DFT (r2SCAN) predicts that Sn₃GeSe₄ (space group R3m) (+0.5% uniaxial deformation along [0001]) has a volume of 27 A^3/atom. DFT (r2SCAN) predicts that In₂Zn₅S₈ (space group I4̄m2) has a volume of 22 A^3/atom. DFT-PBEsol predicts that TcMgF₆ (space group R3̄) (remark: doubtful: the average over energy may be far from the value at the Fermi level itself, and can even change the other way) has an electronic density of states near the Fermi level (within about 0.2 eV) of 1.915 states/eV per atom. PBEsol+DMFT gives Rh3GaC (space group Pm-3m) a largest screened d-shell local moment in the paramagnetic phase of 0.037 μB, a largest instantaneous d-shell magnetic moment of 1.261 μB and an effective mass enhancement of 1.152. hybrid DFT (HSE06) predicts that WFeO₄ (space group P1̄) (with the lattice vectors of CuWO₄) has a magnetic moment per atom of 0.7 μ_B/atom. DFT-PBEsol gives IrCoW₂ (space group Pmma) a computed E_g of 0.0 eV. SevenNet-0 (machine-learned potential) gives Cu₅Co₃ (space group Pmm2) a G_VRH of 41.36 GPa, an E_Hill of 113.5 GPa, a VRH Poisson's ratio of 0.372, an isotropic aggregate V_P of 4.762 km s⁻¹, an isotropic aggregate V_S of 2.151 km s⁻¹ and a Debye temperature from elastic constants of 320.1 K. hybrid DFT (HSE06) predicts that Ta4Os2NiPdSn4 (space group I-4) has a volume of 19 A^3/atom. DFT-PBEsol gives CdAg₂Br₂I₂ (space group P1) (remark: without LO-TO splitting) a highest-frequency Γ mode without LO–TO splitting of 170 cm⁻¹. MACE-MPA-0 (machine-learned potential) gives ZnRu₃Nb₈ (space group P4/mmm) a minimum optical phonon frequency ω_min at the Γ point (imaginary modes negative) of 33.67 cm⁻¹. DFT (r2SCAN) predicts that Zn₃Au₅ (space group P4/mmm) ((001) biaxial strain, ε = +1%) has a volume of 16 A^3/atom. DSH gives Hf₂BiKO₆ (space group R3) a computed E_g (direct) of 5.945 eV and a median photon energy of the optical transitions of 9.683 eV. OFR2 gives Mg5CoNi2O8 (space group P4/mmm) (remark: not the ground state; doubtful: it includes the strain energy of another functional's geometry) a ΔE_f of -2.0 eV/atom. LAK predicts that tetragonal BiOBr (space group P4/nmm) ((001) biaxial strain, ε = -4.5%) has a computed E_g (direct) of 4.010 eV. In the lab, unstrained BiOBr (P4/nmm) shows a smallest direct gap of 3.0 eV (293 K, optical absorption). SCAN+rVV10 gives CoCaF₅ (space group Immm) a largest on-site spin moment of 3.222 μB. DFT-PBEsol predicts that Ba3CaGe2O8 (space group P-3m1) has a C33 of 198.2 GPa, a C44 of 38.72 GPa, a VRH Poisson's ratio of 0.274, an isotropic aggregate V_P of 5.108 km s⁻¹, an isotropic aggregate V_S of 2.849 km s⁻¹ and a Debye temperature from elastic constants of 374.6 K. DFT (LDA) predicts that V2In (space group Cmcm) has a volume of 15 A^3/atom. DFT (r2SCAN) predicts that CoPdNi4 (space group Pm) has an electronic density of states near the Fermi level (within about 0.2 eV) of 0.955 states/eV per atom, a spin polarization around the Fermi energy of -70.08 % and a largest on-site spin moment of 2.035 μB. LAK gives PtRhFeV (space group Pmmm) (external pressure of 6 GPa) (remark: doubtful) an electronic density of states near the Fermi level (within about 0.2 eV) of 0.482 states/eV per atom, a mean magnitude of the group velocity on the Fermi surface of 4.016 10⁵ m/s, a spin polarization around the Fermi energy of -70.09 % and a largest on-site spin moment of 3.285 μB. HSE12s gives SiS₂ (space group Pa3̄) (remark: doubtful: it includes the strain energy of another functional's geometry) a ΔE (vs. P6322 phase) of 314.1 meV atom⁻¹. r2SCANh gives AuSb₃O₆ (space group P2/m) (external pressure of 10 GPa) a computed E_g of 1.4 eV. DFT (r2SCAN) predicts that Al₃B₄N₇ (space group R3m) (-1% uniaxial deformation along [112̄0]) has an electron effective mass m* of 0.42 m0. hybrid DFT (HSE06) predicts that AgGdO₂ (space group P6₃/mmc) has a computed E_g of 3.9 eV. SCAN predicts that TiC (space group P6₃/mmc) (external pressure of 8 GPa) has an electronic density of states near the Fermi level (within about 0.2 eV) of 0.234 states/eV per atom and a mean magnitude of the group velocity on the Fermi surface of 4.519 10⁵ m/s. PET-OMat-S (machine-learned potential) predicts that Sr2CuPd3P4 (space group P-4m2) (+3% biaxial strain in the (001) plane) has a volume of 19 A^3/atom. rVV10 predicts that Sn2MnSe3S3 (space group Cm) has a largest on-site spin moment of 2.978 μB. SG4 predicts that AgAu₄SbSn₂ (space group Pmm2) has a ΔE_f of 0.0 eV/atom. hybrid DFT (HSE06) gives NaKFrP (space group P3̄m1) a ΔE_f of -0.3 eV/atom. DFT-PBEsol predicts that Pb₂HgCa₄ (space group R3̄m) has a volume of 31 A^3/atom. DFT (r2SCAN) predicts that Zn₂GeO₄ (space group I4̄2d) has a volume of 12 A^3/atom. In experiments on Zn2GeO4 (R-3), the volume is 13.41 Å³/atom (diffraction). GLLB-SC gives BiTaGa₂O₈ (space group Cmmm) (external pressure of 6 GPa) a computed E_g (direct) of 2.012 eV. DFT (r2SCAN) gives InPt₄Ce (space group F4̄3m) an electronic density of states near the Fermi level (within about 0.2 eV) of 0.755 states/eV per atom.